Calculated properties

In the lab, Ir (Fm-3m) shows a volume of 14.15 Å³/atom (diffraction).
Q: What does PET-MAD-S 1.6 (machine-learned potential) give for iridium (Ir)?
A: The volume per atom is 14.3 Å3/atom.

Task: estimate the SevenNet-l3i5 (machine-learned potential) result for LiAuO2 (#15).
Answer: volume per atom 13.6 Å3/atom

As measured, GaP0.5As0.5 (alloy, F-43m) has a smallest direct gap of 2.04 eV (polycrystal, 1e+17 carriers per cm³, 300 K, electroreflectance).
Task: estimate the PBE0@PBE result for CuPt-ordered GaP0.5As0.5 (uniaxial [11-20] strain of -1%).
Answer: theoretical Eg (direct) 2.120 eV

Q: What does EAM (force field) give for TaNi2 (#139) (remark: doubtful: it relaxed to a cell whose proportions differ from the given one's by over 8%; without LO-TO splitting)?
A: The highest phonon wavenumber at q = 0 (without LO–TO splitting) is 245 1/cm.

Q: What does PET-OMAD-S (machine-learned potential) give for Li2ScTaS4 (P2/m)?
A: The formation energy is -1.48 eV atom⁻¹.

Q: What does MACE-MPA-0 (machine-learned potential) give for La2CdMoO6 (R-3) (-1% biaxial strain in the (0001) plane)?
A: The strain-induced change in total energy is 2.309 meV per atom and the average in-plane stress (tensile positive) is -2.603 GPa.

Q: What does PET-OMat-S (machine-learned potential) give for TiMoN2 (#164) (+1% isotropic strain within the (0001) plane)?
A: The volume per atom is 10.0 Å3/atom.

Q: What does revPBE give for YAl4BN6 (#156) (remark: doubtful)?
A: The orientationally averaged effective hole mass (harmonic average) is 0.988 mₑ.

Q: What does PW91 give for YSc2AlN4 (R3m)?
A: The theoretical Eg (direct) is 1.372 eV.

Task: estimate the DFT (PBEsol) result for ordered Ti0.75Hf0.25Si (#47).
Answer: volume per atom 14.9 Å3/atom

Q: What does DFT (PBE) give for Ca2AsVO6 (#87) (remark: doubtful: the run may have ended in a false, metastable or unconverged electronic or spin state)?
A: The magnetic moment per atom is 0.19 Bohr magnetons per atom.

Task: estimate the PBE+D3(BJ) result for a sheet of Sb2S3.
Answer: theoretical Eg (direct) 1.298 eV

Task: estimate the PET-OMat-S (machine-learned potential) result for Sc2RuFeO6 (#146).
Answer: polycrystalline shear modulus in the Voigt-Reuss-Hill approximation 56.31 GPa, VRH-averaged elastic modulus E 152.5 GPa, second-order elastic constant C11 265.1 GPa, second-order elastic constant C12 145.7 GPa, second-order elastic constant C13 135.1 GPa and second-order elastic constant C33 215.1 GPa

Experimentally, MgGeO3 (R-3) has a bulk modulus of 195 GPa (ilmenite).
Q: What does rigid-ion Morse (force field) give for ilmenite-type magnesium metagermanate (#148)?
A: The bulk modulus B is 188 GPa.

Q: What does HSE06@PBE give for KNbO3 (Amm2) (started as Pm)?
A: The theoretical E_gap is 3.83 eV.

Task: estimate the PBEsol+D3(BJ) result for ordered Mg0.25Zn0.75Se (#156) (+3% isotropic strain within the (0001) plane).
Answer: theoretical Eg (direct) 1.359 eV